According to HSE06@PBE, wurtzite InP [P63mc] (+2% uniaxial strain along [0001], other dimensions held) has a calculated band gap of 1.10 eV. As measured, InP (P63mc) has a band gap of 1.42 eV (nanostructure, 300 K, photoluminescence).
According to PBE+U, CaCoF4 [C2/c] has a net magnetic moment of 0.00 μB per atom.
At the PET-MAD-S 1.6 (machine-learned potential) level, Cd2MgWO6 [I4/m] shows a volume of 11.5 Å³ per atom.
At the DFT (PBEsol) level, LaCd4 [I4/mmm] shows a density of states within about 0.2 eV of the Fermi level of 0.739 states/eV per atom.
At the MEAM (force field) level, rock-salt titanium(IV) carbide [Fm-3m] (+2% uniaxial strain along [001], other dimensions held) shows an energy relative to the unstrained cell of 6.648 meV/atom and a uniaxial stress, positive in tension of 9.587 GPa.
According to SevenNet-0+D3(BJ) (machine-learned potential), AlIn6PAs6 [Cm] has a volume of 27.0 Å³ per atom.
According to DFT-LDA, ordered GeS0.125Se0.875 [Pm] (-1.2% biaxial strain in the (001) plane) has an energy relative to the unstrained cell of 2.698 meV/atom and a mean in-plane stress, positive in tension of -1.489 GPa.
At the MACE-MPA-0 (machine-learned potential) level, Co3Ir3Nb2 [P-4m2] shows a volume of 13.8 Å³ per atom.
According to rev-vdW-DF2, GeHf2N4 [R3m] has a hole mass (harmonic mean over directions) of 0.870 m_e.
According to DFT (PBE), TaNbO5 [P21/m] has a formation energy of -2.77 eV per atom.
According to PET-OMAD-S (machine-learned potential), ReWO6 [P4/mmm] (remark: without LO-TO splitting) has a highest zone-center phonon frequency of 982 cm⁻¹.
At the DFT-LDA level, ZnCl2 [P42/nmc] shows a bulk modulus of 41 GPa. In the lab, ZnCl2 (distorted CdI2 type) shows a bulk modulus of 45 GPa (high-pressure form).